First-principles data

HSE06 with spin-orbit coupling where it matters, over all directions predicts that Zn3InNS3 (No. 160) has a mean electron effective mass of 0.18 electron masses.
HSEsol predicts that SnTa2O6 (No. 8) has a formation energy of -2.64 eV per atom.
r2SCAN+rVV10 gives the Ti6Ru6AsP5(11-23) surface (No. 189) a surface energy of 2.21 J/m².
PBEsol predicts that Sc3Zr4Tc16Al (No. 156) has a formation energy of -0.28 eV per atom.
HSE06 gives KDyTe2 (R-3m) (remark: 4f levels left out) a theoretical least direct gap of 2.97 eV.
r2SCAN gives Co7Ni (No. 187) a formation energy of 0.01 eV per atom.
r2SCAN+rVV10 predicts that KTl3Te2SeS (P21) (temperature: 300) has a lattice thermal conductivity along c at 300 K by the Boltzmann equation in r2SCAN of 0.22 W/(m K).
r2SCAN gives half-Heusler HfCoSb (temperature: 300) a lattice thermal conductivity along c at 300 K by the Boltzmann equation in r2SCAN of 22.25 W/(m K). Measurements on HfCoSb (F-43m) find a thermal conductivity of 17 W/(m K) (300 K).